Crystal & Symmetry & System & experiment & Method & Remark & Result \\
\hline
Ru3Ti3BP2 & P-62m & - & - & DFT (PBEsol) & - & second-order elastic constant C33 301.4 GPa; second-order elastic constant C44 141.6 GPa; Poisson's ratio (Voigt–Reuss–Hill average) 0.285; isotropic aggregate VP 7.323 km/s; shear sound speed (polycrystalline) 4.016 km/s; θD^el 571.8 K \\
RhV2Si2 & P4/mbm & cell parameters taken from Ti2RhSi2 & - & WC & - & DOS near EF (about ±0.2 eV) 0.816 states/eV per atom; spin polarisation of the electronic states near the Fermi level 34.48 %; largest single-site spin moment (m_max) 1.129 μ_B \\
AlN & P4_2/mnm & - & AlN (P63mc): volume = 10.43 Å³/atom (diffraction) & PET-OMAD-S (machine-learned potential) & - & average volume per atom 10.9 Å3/atom \\
Li2KSbSe4 & I-42m & - & - & DFT (PBEsol) & - & enthalpy of formation -0.78 eV atom⁻¹ \\
BiAlSr2O6 & I4/m & - & - & DFT (PBEsol) & doubtful & static dielectric constant 19.9 \\
Y4Si3GeO14 & Pm & - & - & r2SCAN meta-GGA & - & max. Γ phonon freq. (computed cell) 1029 cm⁻¹; alloy formation enthalpy from the P21/m parent compounds Y2Si2O7 and Y2Ge2O7 3.546 meV atom⁻¹ \\
Ga3V2Ti & Cmmm & uniaxial strain ε = +2.4% along [010] & - & PET-OMAD-S (machine-learned potential) & - & average volume per atom 14.1 Å3/atom \\
Nb2CuSb3 & P-4m2 & +1.5% uniaxial deformation along [001], cell otherwise fixed & - & PET-MAD-S 1.6 (machine-learned potential) & - & lowest zone-centre optic mode frequency (negative when imaginary) 86.04 cm⁻¹ \\
CaAuZn2Si & I4mm & - & - & MACE-MPA-0 (machine-learned potential) & without LO-TO splitting & ω_max(Γ) 300 cm⁻¹ \\
In5ZrMg2 & C222 & - & - & r2SCAN meta-GGA & - & average volume per atom 23.4 Å3/atom \\
NbRhIr2 & P4/mmm & - & - & PET-OMAD-S (machine-learned potential) & without LO-TO splitting & ω_max(Γ) 196 cm⁻¹ \\
GaInSTe2 & Cc & - & - & r2SCAN meta-GGA & - & lowest zone-centre optic mode frequency (negative when imaginary) 40.12 cm⁻¹; mean clamped-ion dielectric constant 7.253; zero-frequency electronic refractive index (directional average) 2.693 \\
ZnAlGaSe3Te & P1 & - & - & SCAN+rVV10 & doubtful: the cell isn't fully relaxed & average volume per atom 25.4 Å3/atom \\
PdHf2Si2 & Immm & under 3 GPa & - & HSE06 hybrid DFT & without LO-TO splitting & ω_max(Γ) 471 cm⁻¹ \\
NbPt3S8 & P-3m1 & - & - & r²SCAN+rVV10 & without LO-TO splitting & ω_max(Γ) 349 cm⁻¹ \\
Ba2IBr3 & P-4m2 & - & - & r2SCAN meta-GGA & - & theoretical band-gap energy 4.62 eV \\
vacancy-ordered double perovskite ZrCs2Br6 & Fm-3m & - & - & PBEsol+D3(BJ)-ATM & - & static dielectric constant 7.3 \\
InCu2TlCl6 & R-3 & under 4 GPa & - & PET-OMat-S (machine-learned potential) & - & lowest zone-centre optic mode frequency (negative when imaginary) 15.93 cm⁻¹ \\
AgCuLiCsBr4 & C2 & - & - & HSE06 hybrid DFT & - & max. Γ phonon freq. (computed cell) 302.4 cm⁻¹; alloy formation enthalpy from the I222 parent compounds CsLiCu2Br4 and CsLiAg2Br4 0.922 meV atom⁻¹ \\
NiAs-type CuSn & P6_3/mmc & - & - & r2SCAN meta-GGA & - & basal-plane ρλ 8.591 10⁻¹⁶ Ω m²; ρ × λ parallel to the c axis 10.20 10⁻¹⁶ Ω m² \\
Hg5CdS2Se4 & P1 & +1% equibiaxial strain in (001), other strain components zero & - & DFT (PBEsol) & without LO-TO splitting & ω_max(Γ) 255 cm⁻¹ \\
HgO & P3_221 & +3% equibiaxial strain in (11-20) & - & BLYP+D3 & - & energy relative to the unstrained structure 10.82 meV atom⁻¹; ⟨σ∥⟩ (tension positive) 3.480 GPa \\
In6N5P & P31m & - & - & r2SCAN meta-GGA & - & lowest zone-centre optic mode frequency (negative when imaginary) 78.02 cm⁻¹ \\
YSc3In2N6 & P3m1 & +4.5% biaxial strain in the (10-10) plane, other dimensions held & - & HSE06 hybrid DFT & without LO-TO splitting & ω_max(Γ) 596 cm⁻¹ \\
Sc3Se2S & Immm & - & - & DFT (PBEsol) & - & theoretical band-gap energy 0.00 eV \\
Zn2MgS3 & I-4m2 & under 3 GPa & - & PBEsol+D3 & - & average volume per atom 19.1 Å3/atom \\
Cd2Hg2Se3Te & P3m1 & - & - & SevenNet-l3i5 (machine-learned potential) & - & G_VRH 11.59 GPa; Young's modulus (Voigt–Reuss–Hill average) 31.67 GPa; second-order elastic constant C11 54.88 GPa; second-order elastic constant C12 34.78 GPa; second-order elastic constant C13 27.81 GPa; second-order elastic constant C33 64.62 GPa \\
AgPdY2 & Fm-3m & - & - & PBEsol+DMFT & - & max. long-lived d moment (PM state) 0.020 μ_B; maximum short-time (τ = 0) d-shell moment 0.742 μ_B; effective mass enhancement 1.004 \\
Hg3MgSeTe2S & Pm & - & - & DFT (PBEsol) & - & average volume per atom 30.1 Å3/atom \\
N3SO2F & Cc & under 0.5 GPa & - & HSE06+D3(BJ) & - & average volume per atom 13.9 Å3/atom \\
PbHf4GeAs6 & I-42m & - & - & MACE-MPA-0 (machine-learned potential) & - & bulk modulus 113 GPa \\
MgScTiCSn & Pmmm & - & - & r²SCAN+rVV10 & - & average volume per atom 16.7 Å3/atom \\